CaCdO2 (P3_121, No. 152), same cell size and shape as SrCdO2
functional: HSE06 hybrid DFT
theoretical smallest direct gap: 2.679 eV
expt.: unstrained Cd0.5Ca0.5O (alloy, Fm-3m): optical gap = 2.83 eV

HfSn2S4Se2 (Cm), -2.4% biaxial strain in the (001) plane
functional: optB88-vdW
theoretical smallest direct gap: 0.800 eV

Al2AsSb (Pmn21)
functional: DFT-LDA
theoretical smallest direct gap: 0.659 eV

Ba2LaBiO6 (R-3, No. 148)
functional: vdW-DF
theoretical smallest direct gap: 1.357 eV
expt.: Ba2LaBiO6 (monoclinic double perovskite, C2/m): optical gap = 1.77 eV (powder, diffuse reflectance)